Computed values

- Co₂FeRuS₅ (space group Cm): r2SCAN+rVV10 largest site-resolved magnetic moment 3.06 Bohr magnetons, Js 0.00 T, magnitude of the spin polarization at the Fermi level 0.00 %, energy gain of the FM state over the most stable alternative spin configuration -198 meV per magnetic atom
- MnBe (space group Pm-3m): r2SCAN largest site-resolved magnetic moment 2.79 Bohr magnetons, Js 1.59 T, magnitude of the spin polarization at the Fermi level 53 %, energy gain of the FM state over the most stable alternative spin configuration 53 meV per magnetic atom
- monoclinic CuMnO₂: r2SCAN largest site-resolved magnetic moment 3.26 Bohr magnetons, Js 0.00 T, energy gain of the FM state over the most stable alternative spin configuration -49 meV per magnetic atom; vs expt.: ordered moment 3.03 μB (for Mn, roughly, at 4 K, by neutron diffraction, on a powder)
- NiZr₂O₅ (space group P2₁/c): r2SCAN+U largest site-resolved magnetic moment 1.67 Bohr magnetons, Js 0.00 T, energy gain of the FM state over the most stable alternative spin configuration -54 meV per magnetic atom
- CaTi₂O₄ (space group I4₁/a): r2SCAN+U largest site-resolved magnetic moment 0.68 Bohr magnetons, Js 0.00 T, energy gain of the FM state over the most stable alternative spin configuration -19 meV per magnetic atom
- Ag₂Cu₃O₄ (space group C2/m): r2SCAN+U largest site-resolved magnetic moment 0.61 Bohr magnetons, Js 0.00 T, magnitude of the spin polarization at the Fermi level 0.00 %, energy gain of the FM state over the most stable alternative spin configuration -32.5 meV per magnetic atom
- CaTiP2O6 (space group P21): r2SCAN+U (remark: the magnetic order is undecided) largest site-resolved magnetic moment 0.70 Bohr magnetons, Js 0.04 T, energy gain of the FM state over the most stable alternative spin configuration -3 meV per magnetic atom
- BiCu₃O₄ (space group Pmmn): r2SCAN+rVV10 largest site-resolved magnetic moment 0.48 Bohr magnetons, Js 0.00 T, energy gain of the FM state over the most stable alternative spin configuration -67 meV per magnetic atom
- CoF₃ (space group I4/mcm): r2SCAN+U largest site-resolved magnetic moment 3.09 Bohr magnetons, Js 0.00 T, energy gain of the FM state over the most stable alternative spin configuration -212 meV per magnetic atom; vs expt.: CoF3 (rhombohedral VF3 type, R-3c): ordered moment 4.4 μB (for Co, neutron diffraction)
- CaNF (space group P4/nmm): r2SCAN largest site-resolved magnetic moment 0.28 Bohr magnetons, Js 0.00 T, energy gain of the FM state over the most stable alternative spin configuration -69 meV per magnetic atom
- HfTi₃O₅ (space group Cm): r2SCAN+U largest site-resolved magnetic moment 0.89 Bohr magnetons, Js 0.05 T
- Ni₃Pd₂ (space group R3̄m): r2SCAN largest site-resolved magnetic moment 1.05 Bohr magnetons, Js 0.57 T, magnitude of the spin polarization at the Fermi level 61 %
- CsRb₂In₆ (space group I4/mmm): r2SCAN largest site-resolved magnetic moment 0.07 Bohr magnetons, Js 0.00 T, magnitude of the spin polarization at the Fermi level 0.00 %
- ordered Sc₀.₂Ga₀.₈N (space group P3m1): r2SCAN (remark: the magnetic order is undecided) largest site-resolved magnetic moment 0.17 Bohr magnetons, Js 0.00 T, magnitude of the spin polarization at the Fermi level 0.00 %, energy gain of the FM state over the most stable alternative spin configuration -2 meV per magnetic atom
- CaIrO3-type NaNiF₃: r2SCAN largest site-resolved magnetic moment 1.71 Bohr magnetons, Js 0.00 T, energy gain of the FM state over the most stable alternative spin configuration -12 meV per magnetic atom; vs expt.: NaNiF3 (perovskite, Pnma): ordered moment 2.2 μB (for Ni, neutron diffraction); NaNiF3 (phase not stated): saturation moment per atom 0.0118 μB (in a saturating field, 77 K, weak ferromagnetic moment of canted antiferromagnet)
- Sr₂CuNiCoFeN₄ (space group I4/mmm): r2SCAN largest site-resolved magnetic moment 2.99 Bohr magnetons, Js 0.00 T, magnitude of the spin polarization at the Fermi level 0.00 %, energy gain of the FM state over the most stable alternative spin configuration -12 meV per magnetic atom
- Sr₄Ru₂WO₁₂ (space group R3̄): r2SCAN largest site-resolved magnetic moment 1.31 Bohr magnetons, Js 0.00 T, energy gain of the FM state over the most stable alternative spin configuration -49 meV per magnetic atom
- HfMo2O6 (space group P21/c): r2SCAN largest site-resolved magnetic moment 0.40 Bohr magnetons, Js 0.00 T
- LiNi₂O₄ (space group Imma): r2SCAN+U largest site-resolved magnetic moment 0.95 Bohr magnetons, Js 0.18 T, energy gain of the FM state over the most stable alternative spin configuration 3.4 meV per magnetic atom
- Fe₃CoB₃ (space group I4̄m2): r2SCAN largest site-resolved magnetic moment 2.69 Bohr magnetons, Js 1.31 T, magnitude of the spin polarization at the Fermi level 26 %, energy gain of the FM state over the most stable alternative spin configuration 6 meV per magnetic atom
- Ba11Fe6O8(AsO4)8 (space group C2/m): r2SCAN+U largest site-resolved magnetic moment 3.64 Bohr magnetons, Js 0.00 T, energy gain of the FM state over the most stable alternative spin configuration -246.1 meV per magnetic atom
- MgCoC (space group P3): r2SCAN (remark: the magnetic order is undecided) largest site-resolved magnetic moment 1.94 Bohr magnetons, Js 0.46 T, magnitude of the spin polarization at the Fermi level 50 %, energy gain of the FM state over the most stable alternative spin configuration 0.0 meV per magnetic atom
- Mn₅FeGe₂ (space group P4̄m2): r2SCAN largest site-resolved magnetic moment 3.57 Bohr magnetons, Js 0.39 T, magnitude of the spin polarization at the Fermi level 21 %, energy gain of the FM state over the most stable alternative spin configuration -100 meV per magnetic atom
- Ti₂Mn₃Sb (space group P3̄m1): r2SCAN largest site-resolved magnetic moment 3.13 Bohr magnetons, Js 0.74 T, magnitude of the spin polarization at the Fermi level 62 %